DFT results

compound  symmetry  case  theory  remark  result  expt.
potassium hexafluorobismuthate  R-3  -  SevenNet-l3i5 (machine-learned potential)  -  bulk modulus 14 GPa  -
Al3 Ni1 W2  R-3m  -  r2SCAN meta-GGA  -  density of states within about 0.2 eV of the Fermi level 0.406 states/eV per atom  -
α-bismuth oxide  -  uniaxial strain ε = +2% along [100]  SevenNet-l3i5 (machine-learned potential)  -  energy relative to the unstrained cell 1.088 meV/atom; uniaxial stress, positive in tension 1.011 GPa  -
Ag3 Ga1 Sr1  I4mm  -  r2SCAN meta-GGA  -  volume 23 Å³ per atom  -
ordered Zr0.5Ti0.5Ta6W  Fm-3  uniaxial strain ε = +1% along [110]  r2SCAN meta-GGA  -  density of states within about 0.4 eV of the Fermi level 0.907 states/eV per atom; energy relative to the unstrained cell 0.778 meV/atom; uniaxial stress, positive in tension 1.369 GPa  -
TiV5  P-3m1  -  RPA@r2SCAN  -  formation energy 0.0 eV per atom  -
Fe2CoB2  P4/mbm  -  GGA-PBEsol  -  lowest optical phonon at the zone centre (negative if imaginary) 140.1 cm⁻¹  -
Sn1 Zr2  P6_3/mmc  lattice parameters set to Ti2Sn values  r2SCAN meta-GGA  -  computed band gap 0.0 eV  -
Fe1 Ge1 Pb1  Pbcm  -  GGA-PBEsol  -  formation energy 0.1 eV per atom  -
magnesium acetylide  P4_2/mnm  +0.8% (001) biaxial strain  DFT-LDA  -  volume 12 Å³ per atom  -
Ag1 Lu1 Se2  P-42_1m  -  r2SCAN meta-GGA  -  hole mass (harmonic mean over directions) 0.531 m_e; shear modulus (Hill average) 30.89 GPa; Young's modulus (Hill average) 80.16 GPa; elastic constant C11 102.2 GPa; elastic constant C12 47.93 GPa  -
ordered SnS0.5Se0.125Te0.375  C2/m  uniaxial strain ε = +2% along [001]  MACE-MPA-0 (machine-learned potential)  -  energy relative to the unstrained cell 1.224 meV/atom; uniaxial stress, positive in tension 0.708 GPa  -
Cu4 Ga1 Zr1  F-43m  -  PET-OMat-S (machine-learned potential)  -  formation energy -0.1 eV per atom  -
Ge1 Si5  C222  +3% (001) biaxial strain  rSCAN  -  energy relative to the unstrained cell 19.42 meV/atom; mean in-plane stress, positive in tension 4.862 GPa  -
In1 Pd8 Sn2  C2/m  -  r2SCAN meta-GGA  -  elastic Debye temperature 237.9 K  -
Ag1 Cl6 Co1 Cs2  P-3m1  -  PET-OMat-S (machine-learned potential)  -  volume 31 Å³ per atom  -
Ag3 Na1 Te4 Ti1  P-43m  -  DFT-LDA  doubtful: it includes the strain energy of another functional's geometry  formation energy -0.4 eV per atom  -
Ag2 Be1 Se4 Sn1  I-42m  under biaxial strain of +2% in the (001) plane, other dimensions fixed  DFT-LDA  -  density of states within about 0.2 eV of the Fermi level 0.145 states/eV per atom  -
Bi2AsSeCl  I-4m2  at 1 GPa  r2SCAN meta-GGA  -  volume 27 Å³ per atom  -
Rh7 Tl1  Fm-3m  -  r2SCAN meta-GGA  -  formation energy 0.1 eV per atom  -
HfTa3C3Si  R3m  -  MACE-MPA-0 (machine-learned potential)  -  bulk modulus 224 GPa  -
As1 K1 Mn1  P4/nmm  -  rev-vdW-DF2  not the ground state  magnetic moment 0.6 μB per atom  -
Mg1 Pb3 S4  C2/m  +2% (001) biaxial strain  GGA-PBEsol  -  hole mass (harmonic mean over directions) 0.244 m_e; energy relative to the unstrained cell 6.030 meV/atom; mean in-plane stress, positive in tension 2.032 GPa  -
magnesium orthogermanate  I-42d  +1.5% (001) biaxial strain  PET-MAD-S 1.6 (machine-learned potential)  -  volume 12 Å³ per atom  unstrained Mg2GeO4 (Fd-3m): volume 10.01 Å³/atom (diffraction)
SrO  P63/mmc  +2% biaxial strain in the (11-20) plane, other dimensions held  DD-r2SCANH  -  onset of strong absorption (10 per μm) 5.851 eV; reflectance at 589 nm 8.371 %; refractive index at 589 nm 1.814; extinction coefficient at 589 nm 0.000; refractive index at 193 nm 2.207; extinction coefficient at 193 nm 0.305  unstrained SrO (Fm-3m): refractive index 1.8695 (at 600 nm)
Co1 Ga2 Ni1  P4/mmm  P4/mmm-ordered, unlike-pair fraction 11%  MVS  doubtful  magnetic moment 0.1 μB per atom  -
Sn2TiPtSe8  P2/m  at 2 GPa  r2SCAN+rVV10  -  lattice constant a 6.532 Å; lattice constant b 3.720 Å; lattice constant c 11.28 Å; density 6.736 g/cm³; mean distance to the nearest neighbour 2.570 Å; mean distance from the Sn site to its 6 nearest neighbours 2.692 Å  -
MgHgPb2As4  I-4  -  r2SCAN meta-GGA  -  bulk modulus 48 GPa  -
Ga2F3  C2/m  at 16 GPa  DFT-LDA  -  hole mass (harmonic mean over directions) 1.214 m_e  -
Ga4 Hg1 In1 Se8  P-42m  -  GGA-PBEsol  -  density 5.626 g/cm³; mean distance to the nearest neighbour 2.494 Å; lattice constant a 5.597 Å; mean distance from the Hg site to its 4 nearest neighbours 2.657 Å  -
In1 Nb3  P4/mmm  -  RPA@r2SCAN  -  formation energy -0.1 eV per atom  -
GaIn3AlN5  Imm2  -  r2SCAN meta-GGA  -  hole mass (harmonic mean over directions) 0.262 m_e; shear modulus (Hill average) 73.43 GPa; Young's modulus (Hill average) 191.4 GPa; Poisson's ratio (Hill average) 0.303; Vickers hardness (empirical estimate) 11.09 GPa  -